DFT results

Formula; Symmetry; Case; experiment; Theory; Remark; Result
HfTiGe4; No. 12; zirconium-for-titanium substitution (ZrTi), 1 out of 6; -; r2SCAN; -; substitution energy -0.36 eV
RhCo; I41/amd; (001) surface, 12.9 Å film; -; HSE12s; -; net magnetic moment μ 1.69 μ_B/atom
Rb4BeP2(11-20); No. 166; t_film = 11.5 Å; -; PBEsol; -; E_vac − E_CBM 1.85 eV
SrAu2Ga; No. 194; -; -; r2SCAN+SOC; -; near-Fermi-level density of states (DOS, window half-width ≈ 0.2 eV) 0.428 states/eV per atom
La3Al3Si; Imm2; (010) surface, 8.8 Å film; -; HSE12+SOC; doubtful: it includes the strain energy of another functional's geometry; surface formation energy 1.21 J/m²
zinc germanium arsenide; No. 40; -; ZnGeAs2 (I-42d): volume = 22.40 Å³/atom (diffraction); PBEsol; -; mean atomic volume 22.5 A^3/atom
Cr2InCl6(10-11); No. 162; t_film = 12.7 Å; -; HSE06; doubtful; calculated energy gap 0.40 eV
MnFe4PtNi4; No. 99; -; -; SevenNet-l3i5 (machine-learned potential); doubtful: it relaxed to a cell whose proportions differ from the given one's by over 8%; "elastic tensor component C44 147.5 GPa; ν_VRH 0.343; polycrystalline longitudinal sound velocity 6.091 km s⁻¹; S-wave velocity of the polycrystalline material 2.976 km s⁻¹; elastic Debye temperature θD 436.8 K"
Nb6NiCu; I4/mmm; (100) surface, 11.6 Å film; -; r2SCAN+rVV10; -; near-Fermi-level density of states (DOS, window half-width ≈ 0.2 eV) 1.050 states/eV per atom
ZrCrB(001); No. 129; t_film = 6.7 Å; -; HSE06; -; work function Φ 3.60 eV
Na2CrF4(010); No. 14; t_film = 9.4 Å; -; r2SCAN; -; ionization energy 2.89 eV
Zr2TiS3Se3; -; tantalum-for-zirconium substitution (TaZr) (next to 3 S and 3 Se) in a sheet, 1 out of 6; -; HISS; doubtful: the run may have ended in a false, metastable or unconverged electronic or spin state; ionization energy 6.30 eV
La4O; No. 221; fluorine-for-oxygen substitution (FO), doped with 12.5% fluorine; -; HSE06; doubtful; near-Fermi-level density of states (DOS, window half-width ≈ 0.4 eV) 0.873 states/eV per atom
Cr2CoB2; No. 127; neutral boron vacancy (VB), pure-element reservoirs, 40-atom supercell; -; HSE06; doubtful: it includes the strain energy of another functional's geometry; formation energy E_f 2.38 eV
Cu2TiTe3; No. 11; 2D sheet, number of layers: 2; -; HSE06+D3(BJ); doubtful; calculated energy gap 0.42 eV
BaAgI3; C2/m; -; -; r2SCAN; -; conduction-band effective mass 0.35 m0